DFT results

Mg2Ge (space group No. 129)
functional: GGA-PBEsol
density of electronic states g(E) within roughly 0.2 eV on either side of the Fermi level: 0.286 states/eV per atom
polycrystalline shear modulus in the Voigt-Reuss-Hill approximation: 30.39 GPa
Hill-averaged Young's modulus: 76.49 GPa
relative total energy (Fm-3m phase taken as zero): 73.97 meV/atom
Poisson's ratio (Hill): 0.259
longitudinal wave speed c_L in a polycrystal: 5.302 km/s
measured: Mg2Ge (Fm-3m): shear modulus = 46.9 GPa (single crystal, isotropic average of measured single-crystal elastic constants)

SrLi4As2 (space group No. 166)
functional: LDA
ΔH_f: -0.95 eV atom⁻¹

CdLi2SiSe3Te (space group No. 8)
functional: MS1
average volume per atom: 25.6 Å^3/atom

BiLu2SbO6 (space group No. 146), +1% biaxial strain in (0001), no Poisson relaxation
functional: MS-B86bl
remark: doubtful
E_strain: 1.892 meV/atom
mean in-plane stress σ_∥ (positive = tensile): 2.146 GPa

V5Al (space group P4/mmm)
functional: GGA-PBEsol
C33: 251.8 GPa
C44: 19.94 GPa
Poisson's ratio (Hill): 0.386
longitudinal wave speed c_L in a polycrystal: 6.306 km/s
polycrystalline shear wave velocity: 2.714 km/s
Debye temperature derived from elastic moduli: 385.1 K

ordered Ge0.75Si0.25 (space group No. 156), under biaxial strain of +2% in the (0001) plane
functional: GFN1-xTB (tight binding)
remark: doubtful: the gap is so narrow that the bands may be crossed or inverted
calculated direct gap E_g,dir: 0.221 eV

Y2SiS (space group No. 123)
functional: TM
average volume per atom: 22.6 Å^3/atom

HgAg2Se4 (space group No. 88)
functional: HSE12
average volume per atom: 24.5 Å^3/atom

Al2In3PSb4 (space group No. 160)
functional: PET-OMat-S (machine-learned potential)
polycrystalline shear modulus in the Voigt-Reuss-Hill approximation: 21.58 GPa
Hill-averaged Young's modulus: 55.62 GPa
C11: 75.95 GPa
C12: 29.71 GPa
C13: 24.25 GPa
C33: 86.34 GPa

Sb2AsSe (space group C2/m)
functional: r²SCAN
remark: doubtful: the cells may differ in a second way, such as a distortion that only some of them made, so their differences needn't come from the stated change
density of electronic states g(E) within roughly 0.4 eV on either side of the Fermi level: 0.497 states/eV per atom
highest phonon frequency at q = 0 for the cell used in the calculation: 152.2 cm⁻¹

Pt3ZnY2 (space group No. 166)
functional: r²SCAN
average volume per atom: 18.4 Å^3/atom

Al4ZnSb4S (space group No. 160), +3.38% shear, axes [0001] and [1-100]
functional: PET-OMat-S (machine-learned potential)
lowest ω_opt(Γ) (< 0 if imaginary): 34.54 cm⁻¹